Bi5SbS4Te5 in P3m1, #156 | PET-OMat-S+D3(BJ) (machine-learned potential) | shear modulus (Hill average): 18.09 GPa | Young's modulus (Hill average): 46.93 GPa | elastic constant C11: 71.61 GPa | elastic constant C12: 27.82 GPa | elastic constant C13: 27.50 GPa | elastic constant C33: 46.29 GPa
CuAg2PO4 in P1, #1, +1.6% uniaxial strain along [001] | LAK | calculated band gap: 0.8 eV
Ni3IrZr2 in R-3m, #166 | N12 | density of states within about 0.2 eV of the Fermi level: 0.925 states/eV per atom
Mn2Ti7 in C2/m, #12, +0.8% biaxial strain in the (001) plane | r2SCAN | volume: 16 Å³ per atom
Sr4SbAsBr2 in P21/m, #11 | HSE06 | density: 4.125 g/cm³ | mean distance to the nearest neighbour: 3.168 Å | lattice constant a: 9.203 Å | lattice constant b: 4.665 Å | lattice constant c: 13.26 Å | β of the conventional cell: 91.39 °
CdSiAs2 (cadmium silicon diarsenide) in Fdd2, #43 | PBEsol | volume: 24 Å³ per atom
Y2TaMoCSi2 in Cm, on the lattice of Y2CrMoCSi2 | MN15-L | calculated band gap: 0.0 eV
BaHOBr in P63mc, #186 | PBEsol (remark: doubtful: two programs disagree under PBEsol) | hole mass (harmonic mean over directions): 2.947 m_e
C10H14O4Pt in P-1, #2 | rVV10 | volume: 9 Å³ per atom [experiment: volume = 9.54 Å³/atom (200 K, diffraction)]
C16H8Se3 in P212121, #19, on the lattice of C16H8S3 | rVV10 | mean electron effective mass: 2.63 electron masses
LaYO3 (lanthanum yttriate) in P3m1, #156 | r2SCAN | lowest optical phonon at the zone centre (negative if imaginary): 117.9 cm⁻¹
SnKRbCl6 in I-4, #82 | PET-OMAD-S+D3(BJ) (machine-learned potential) | volume: 26 Å³ per atom